First-principles data

Zn3Ga (space group Immm, #71), biaxial ε∥ = +2%, (001) plane; MACE-MPA-0 (machine-learned potential); volume: 16.5 Å3/atom
Na2LiAs3S6 (space group P2/m); PET-MAD-S 1.6 (machine-learned potential); volume: 18.2 Å3/atom
Li2GdIn4 (space group Pnma, #62); PBE+U; volume: 22.6 Å3/atom
SiO2 (space group C2/c, #15), [010] axis strained uniaxially by -1.5%; DFT (PBEsol); volume: 14.9 Å3/atom; vs observed: unstrained SiO2 (C2/c): volume = 17.22 Å³/atom (diffraction)
AuAlSe2 (space group P3m1, #156); DFT (PBE); volume: 27.0 Å3/atom
Ni5AuZn6 (space group Pmmm, #47), [100] axis strained uniaxially by -1%; DFT (PBEsol); volume: 12.1 Å3/atom
MnP-type PtGe (space group Pnma); SevenNet-0 (machine-learned potential); volume: 16.9 Å3/atom; vs observed: volume = 16.08 Å³/atom (diffraction)
SrMn2Sb2O8 (space group R-3, #148); PBE+U; volume: 14.6 Å3/atom
BaAl4 (space group I4/mmm, #139), [001] axis strained uniaxially by -1.5%; DFT (PBEsol); volume: 22.8 Å3/atom
ZrSn3S8 (space group R-3m, #166), [0001] axis strained uniaxially by +1.6%; PET-OMat-S (machine-learned potential); volume: 24.6 Å3/atom
Sb2B3N5 (space group R3m); DFT (PBEsol); volume: 9.4 Å3/atom
cubic BaSnO3 (space group Pm-3m, #221); PET-OMat-S (machine-learned potential); volume: 14.7 Å3/atom; vs observed: volume = 13.87 Å³/atom (diffraction)
W2AlN3 (space group P-6m2, #187); r2SCAN meta-GGA; volume: 9.8 Å3/atom
α-quartz GeO2 (space group P3221, #154); PBE+D3(BJ); volume: 13.4 Å3/atom; vs observed: volume = 13.54 Å³/atom (298 K, diffraction)
Ba2ZrTiO6 (space group Fm-3m, #225), [110] axis strained uniaxially by +1.5%; PET-OMat-S+D3(BJ) (machine-learned potential); volume: 13.9 Å3/atom
Hf3P2S3 (space group P-62m, #189), [11-20] axis strained uniaxially by +2.4%; SevenNet-l3i5 (machine-learned potential); volume: 19.5 Å3/atom